LiSrNiF6 (P-31c) was studied in PBE+U, where its largest local magnetic moment (spin contribution) equals 2.340 μB.
NbV2TiO8 (Pm) was studied in HSE06 hybrid DFT, where its largest local magnetic moment (spin contribution) equals 1.649 μB.
MnHg (Pm-3m) (on the lattice of MnZn) was studied in DFT (PBEsol), where its largest local magnetic moment (spin contribution) equals 2.598 μB.
Fe16Mg6P7 (Fm-3m) was studied in DFT (PBE), where its largest local magnetic moment (spin contribution) equals 1.390 μB.
Within PBE+U, Gd2Pt6Al3 (R-3c) is found to have a largest local magnetic moment (spin contribution) of 6.900 μB.
Zn2Ni3O5 (R-3m) (spins alternating (11-20) planes) was studied in DFT (PBEsol) (remark: doubtful: the cell isn't fully relaxed), where its largest local magnetic moment (spin contribution) equals 1.452 μB.
calcite-type CrBO3 (ferromagnetic (0001) planes stacked antiferromagnetically) was studied in DFT (PBEsol), where its largest local magnetic moment (spin contribution) equals 2.340 μB.
Within PBE+U, CoMnRb2F6 (P4/mmm) is found to have a largest local magnetic moment (spin contribution) of 4.670 μB.
CrYO3 (Pnma) was studied in WC (remark: not the ground state), where its largest local magnetic moment (spin contribution) equals 2.678 μB. Experiment gives it an ordered moment of 2.45 μB (orthorhombic perovskite, for Cr, 12 K, neutron powder diffraction).
Within PBEsol0, MnLi2F6 (P4_2/mnm) is found to have a largest local magnetic moment (spin contribution) of 2.568 μB.
Within HSEsol, HfFe2BaO6 (P4/mmm) is found to have a largest local magnetic moment (spin contribution) of 4.229 μB.
MnBaSb2 (I4/mmm) (under biaxial strain of -0.5% in the (001) plane) was studied in DFT (PBE), where its largest local magnetic moment (spin contribution) equals 3.771 μB, its energy relative to the unstrained structure equals 0.367 meV per atom and its average in-plane stress (σxx + σyy)/2 (tensile > 0) equals -0.393 GPa. In the lab, MnBaSb2 (I4/mmm) shows an ordered moment of 3.95 μB (for Mn, at 4 K, by neutron diffraction, on a single crystal).
V3Mg2O8 (P31c) was studied in r2SCAN meta-GGA, where its largest local magnetic moment (spin contribution) equals 1.010 μB.
karelianite (V2O3) (shear strain of +1.5% between the [11-20] and [1-100] directions) was studied in DFT (PBE), where its largest local magnetic moment (spin contribution) equals 1.051 μB. As measured, unstrained V2O3 (R-3c) has an ordered moment of 1.2 μB (for V).
Within DFT (PBEsol), MnNaF4 (Cmmm) is found to have a largest local magnetic moment (spin contribution) of 3.656 μB. Experimentally, MnNaF4 (P21/c) has an ordered moment of 3.52 μB (for Mn, neutron diffraction).
Within DFT (PBEsol), LiNbO3-type SnMnO3 (under biaxial strain of -3% in the (0001) plane) is found to have a largest local magnetic moment (spin contribution) of 4.273 μB, an energy relative to the unstrained structure of 20.53 meV per atom and an average in-plane stress (σxx + σyy)/2 (tensile > 0) of -9.080 GPa.